Calculated properties

GdTiO3Cl [C2/m]; r2SCAN+U (remark: the magnetic order is undecided); magnetic moment: 0.00 μB per atom
Y$_3$PtAl$_3$Ge$_2$ [P$\bar{6}$2m]; DFT (r2SCAN); magnetic moment: 0.00 μB per atom
P$_2$Se$_3$ [P2$_1$/c]; r2SCAN+rVV10; magnetic moment: 0.00 μB per atom
SiAsS [Pnna]; optB86b-vdW; magnetic moment: 0.00 μB per atom
1T-MoS2 [P-3m1]; rev-vdW-DF2; magnetic moment: 0.00 μB per atom
Ca2FeMoO6 [P21/c]; r2SCAN+U; magnetic moment: 0.00 μB per atom [experiment: saturation moment per atom = 0.37 μB (monoclinic double perovskite, ceramic, SQUID magnetometry)]
Cs12Au6Sn [Im-3]; DFT (r2SCAN); magnetic moment: 0.00 μB per atom
Sr$_3$Au$_3$Al$_2$ [Cmcm]; DFT (r2SCAN); magnetic moment: 0.00 μB per atom
Ag$_2$Al$_2$SeS$_3$ [C2]; hybrid DFT (HSE06); magnetic moment: 0.00 μB per atom
KInTe$_2$ [I4/mcm]; DFT (r2SCAN); magnetic moment: 0.00 μB per atom
Sr$_2$PdZn [Amm2]; DFT (r2SCAN); magnetic moment: 0.00 μB per atom
Ti$_5$Al$_2$Sn [Fmmm]; DFT (r2SCAN) (remark: the magnetic order is undecided); magnetic moment: 0.00 μB per atom